[GGA-PBEsol] Ag3Al5 (P-6m2): calculated bandgap = 0.00 eV
[r2SCAN+rVV10] titanium nickelide (Pnma): calculated bandgap = 0.00 eV; vs expt.: TiNi (austenite, Pm-3m): band gap = 0 eV (metallic, no gap)
[HSE06] Ru2AuAl3 (P4/mmm): calculated bandgap = 0.00 eV
[HSE06] Cs2TeO4 (I4/mmm): calculated bandgap = 2.62 eV
[RS-DDH] MgAcSiBr (R-3m), on the lattice of MgAcGeBr: calculated bandgap = 1.60 eV
[HSE06] Cu4TiTe4 (I-42m), at 2 GPa: calculated bandgap = 1.56 eV
[HSE06] ordered Hf0.5Ti0.5N (R-3m): calculated bandgap = 0.00 eV
[LDA] PdZrF6 (R-3): calculated bandgap = 0.00 eV
[RS-DDH] Rb2ZrBr6 (Fm-3m), on the lattice of Rb2ZrCl6: calculated bandgap = 4.47 eV
[HSE06] ordered Mg0.75Cd0.25O (Pmmm), +1.5% uniaxial strain along [100], other dimensions held: calculated bandgap = 3.35 eV
[r2SCAN+D4] tellurium(VI) oxide (R-3c), at 2 GPa: calculated bandgap = 2.04 eV; vs expt.: TeO3 (VF3-type rhombohedral (phase I, beta-TeO3), R-3c) at ambient pressure: band gap = 3.25 eV (powder)
[HSE06] scandium sesquioxide (C2/m), on the lattice of Ga2O3 (remark: doubtful: a control may not isolate what it is meant to, or may not be quite as described): calculated bandgap = 4.78 eV; vs expt.: unstrained Sc2O3 (Ia-3): band gap = 5.7 eV